First-principles data

DFT-r2SCAN predicts that RuGa2 (Fddd) has a volume of 14.0 Å³/atom. PET-OMat-S (machine-learned potential) predicts that WNi2 (Immm, #71) has a volume of 12.4 Å³/atom. DFT-PBEsol predicts that MgLa3Y2 (P4/mmm, #123) has a volume of 31.9 Å³/atom. DFT-r2SCAN gives NbAu6Zn (P4/mmm) a volume of 17.3 Å³/atom. DFT-PBEsol gives Co7Cu2Ag (Amm2, #38) a volume of 11.2 Å³/atom. SevenNet-0 (machine-learned potential) gives L12 CrPt3 a volume of 15.1 Å³/atom. As measured, CrPt3 (Pm-3m) has a volume of 14.52 Å³/atom (diffraction). PET-OMat-S (machine-learned potential) gives ZrIr2 (I41/amd, #141) a volume of 16.5 Å³/atom. In the lab, ZrIr2 (Fd-3m) shows a volume of 16.61 Å³/atom (diffraction). DFT-r2SCAN predicts that KRb3Cl8F4 (I4/mmm) has a volume of 26.2 Å³/atom.